Calculated properties

Formula & Space group & Case & measured & Functional & Remark & Result \\
\hline
Li2CuSb & F-43m & biaxial ε_∥ = +2%, (001) plane & - & WC & without LO-TO splitting & top optical phonon 370 cm⁻¹ \\
Ge2NPO & Cc & biaxial ε_∥ = +1.2%, (001) plane & - & HSE06@PBE & - & theoretical band gap 3.24 eV \\
rock-salt magnesium selenide & - & - & bulk modulus = 62.8 GPa (powder, energy-dispersive X-ray diffraction under pressure) & PET-OMAD-S (machine-learned potential) & - & bulk modulus 63 GPa \\
wurtzite aluminium nitride & - & -1.6% strain applied along the [11-20] axis & unstrained AlN (2H, P63mc): band gap = 6.2 eV (300 K) & HSE06@PBE & - & theoretical smallest direct gap 5.660 eV \\
WReS4 & Cm & - & - & PBE+D3(BJ) & - & density of states within about 0.2 eV of the Fermi level 0.434 states/eV per atom \\
La2TaAsO8 & Cm & biaxial ε_∥ = -1%, (001) plane & - & GGA-PBEsol & - & longest distance from O to its first shell of neighbours 1.983 Å; strain normal to the (001) plane 1.342 % \\
Na3SbS3 (trisodium thioantimonite) & R3c & at 2 gigapascals & - & PET-OMat-S (machine-learned potential) & - & volume 21.9 Å³ per atom \\
Pd & Fm-3m & - & - & GGA-PBEsol & - & density of states within about 0.2 eV of the Fermi level 2.126 states/eV per atom; mean Fermi velocity 2.945 10⁵ m/s \\
CdPbSeTe & P3m1 & - & - & GGA-PBEsol & without LO-TO splitting & top optical phonon 170 cm⁻¹ \\
NdNaOS & P4/nmm & - & - & GGA-PBEsol & - & energy of formation -2.22 eV per atom \\
GeSi3O8 & P312 & - & - & GGA-PBEsol & - & volume 16.3 Å³ per atom \\
fcc elemental tin & - & - & Sn (I41/amd): volume = 27.05 Å³/atom (diffraction) & GGA-PBEsol & - & volume 26.4 Å³ per atom \\
B1 lead monotelluride & - & - & smallest direct gap = 0.32 eV (rocksalt, 300 K, direct) & PBE0@PBE & - & theoretical smallest direct gap 1.667 eV \\
CdAs2 & I4122 & +3% biaxial strain in the (001) plane, other dimensions held & unstrained CdAs2 (I4122): band gap = 1.0 eV (approximate value, crystalline) & GGA-PBEsol & doubtful: the gap is so narrow that the bands may be crossed or inverted & theoretical band gap 0.07 eV \\
Al3PAs2 & Cmc21 & - & - & GGA-PBEsol & - & longitudinal speed of sound in a polycrystal 6.291 km/s; transverse speed of sound in a polycrystal 3.485 km/s; elastic Debye temperature 412.5 K \\
ordered InTe0.5Se0.5 & R3m & - & - & DFT-LDA & without LO-TO splitting & top optical phonon 214 cm⁻¹ \\